Calculated properties

ScS (space group Immm, #71) was studied in r2SCAN, where its density of states within about 0.4 eV of the Fermi level equals 0.492 states/eV per atom. The (10-10) facet of MoGe (space group P6/mmm, #191) (t_film = 15.6 Å) was studied in PBEsol (remark: doubtful: it includes the strain energy of another functional's geometry), where its surface energy equals 1.97 J/m2. Within PBEsol, the (010) facet of MgCd2ZnS4 (space group Cm, #8) (t_film = 6.0 Å) is found to have an ionization energy of 6.18 eV. Within HSE06@PBE, monoclinic GaAlO3 (space group C2/m) is found to have a calculated band gap of 5.07 eV. In experiments on GaAlO3 (alloy, R-3c), the band gap is 6.45 eV (film, XPS energy-loss onset). A 2D sheet of SnGeTeSe3 was studied in PBEsol, where its mean distance to the nearest neighbour equals 2.644 Å, its height between the outermost atoms equals 3.347 Å, its lattice constant a equals 3.673 Å, its lattice constant b equals 6.596 Å, its mean distance from Se to its 3 nearest neighbours equals 2.646 Å and its mean distance from Te to its 3 nearest neighbours equals 2.849 Å. Within PBEsol, InGa2Al2As5 (space group R3m, #160) is found to have a shear modulus (Hill average) of 36.98 GPa, a Young's modulus (Hill average) of 93.36 GPa, an elastic constant C11 of 120.9 GPa, an elastic constant C12 of 40.47 GPa and an elastic constant C13 of 33.71 GPa. A Cl dopant on a Se site (Cl(Se)) in YSe (space group I4/mmm, #139) ((001)-oriented, in-plane biaxial strain of -2.4%, 1 of 16 sites doped) was studied in PBEsol, where its lattice constant a equals 3.928 Å, its lattice constant c equals 5.704 Å, its mean distance from the doped site to its 6 nearest neighbours equals 2.830 Å and its change in volume per atom equals -0.254 %. The (010) facet of PtNiSi2 (space group Pmc2_1, #26) (t_film = 5.8 Å) was studied in PBEsol, where its density of states within about 0.2 eV of the Fermi level equals 0.630 states/eV per atom. Within PBE, the (110) facet of Hf2Au (space group I4/mmm, #139) (t_film = 4.5 Å) is found to have a work function of 3.94 eV. A N dopant on an O site (N(O)) (site 1 of 6) in ordered Hf0.25Zr0.75O2 (space group Amm2, #38) (doped with 12.5% nitrogen) was studied in PBE0@PBE, where its calculated widest gap near the Fermi level equals 3.141 eV, its calculated gap between filled and empty levels equals 2.167 eV, its net spin moment of the cell equals 1 μB and its largest spin moment on one atom equals 0.231 μB. A 2D sheet of ordered Bi2S1.5Te1.5 (space group C2/m, #12) (layer count 2) was studied in PBE+D3, where its electron affinity equals 4.96 eV. Within PBEsol, the (001) facet of bcc Ta (t_film = 9.8 Å) is found to have a mean distance to the nearest neighbour of 2.769 Å, a distance between the film's outermost nuclei of 7.865 Å and a shortest distance between two atoms of 2.738 Å.